body-centered cubic Ta by optB88-vdW => magnetization M 0.0 μB per atom
fluorite-type TiH2 by r2SCAN meta-GGA => magnetization M 0.1 μB per atom
tetragonal V5Ge3 in I4/mcm, no. 140 by vdW-DF-cx => magnetization M 0.0 μB per atom
tetragonal VCeO4 in I4_1/amd, no. 141 by optB86b-vdW => magnetization M 0.2 μB per atom
tetragonal NiMn in P4/mmm, no. 123 by rVV10 (remark: in its own antiferromagnetic order) => magnetization M 0.0 μB per atom
hexagonal Fe2Se3O9 in P6_3/m, no. 176 by optB88-vdW (remark: in its own antiferromagnetic order) => magnetization M 0.0 μB per atom
C14 Mn2Ta by vdW-DF3-opt2 (remark: in its own antiferromagnetic order) => magnetization M 0.0 μB per atom
face-centered cubic Pt by vdW-DF3-opt2 => magnetization M 0.0 μB per atom
EuVO4 in I41/amd by HSE06 hybrid DFT => magnetization M 1.0 μB per atom
CsCl-type RuHf by HSE06 hybrid DFT => magnetization M 0.0 μB per atom
trigonal AgTlSe2 in P-31m, no. 162 by DFT-LDA (remark: it relaxed far from the starting structure) => magnetization M 0.0 μB per atom
hexagonal Bi5Ti3Cs in P6/mmm, no. 191 by optB86b-vdW => magnetization M 0.0 μB per atom
tetragonal FeSe by revPBE (remark: in its own antiferromagnetic order) => magnetization M 0.0 μB per atom
Nd3Te4 in I-43d by r2SCAN+D3 (remark: 4f moments left out) => magnetization M 0.0 μB per atom
orthorhombic AgCs2F4 in Cmce, no. 64 by HSE06 hybrid DFT => magnetization M 0.1 μB per atom [measured: saturation moment per atom = 0.1143 μB (K2NiF4-type layered perovskite, powder, 5 K, field-magnetization scan)]
trigonal Mn2SrAs2 in P-3m1, no. 164 by r2SCAN meta-GGA (remark: in its own antiferromagnetic order) => magnetization M 0.0 μB per atom
C15 Mo2Hf by optB86b-vdW => magnetization M 0.0 μB per atom
spinel Cr2HgS4 by DFT-LDA (remark: in its own antiferromagnetic order) => magnetization M 0.0 μB per atom [measured: saturation moment per atom = 0.78 μB (spinel, in a saturating field, metamagnetic, spiral order in zero field)]
Heusler InTiNi2 by DFT (PBE) => magnetization M 0.0 μB per atom
rhombohedral Sm by HSE06+D3 (remark: in its own antiferromagnetic order; 4f moments left out) => magnetization M 0.0 μB per atom
triclinic YbNaP2S6 in P-1, no. 2 by r2SCAN+D3 => magnetization M 0.1 μB per atom
orthorhombic IrV by OFR2 => magnetization M 0.0 μB per atom
Eu2O2(SO4) in C2/c by DFT (PBEsol) => magnetization M 1.3 μB per atom
triclinic Ti4O7 in P-1, no. 2 by LAK => magnetization M 0.2 μB per atom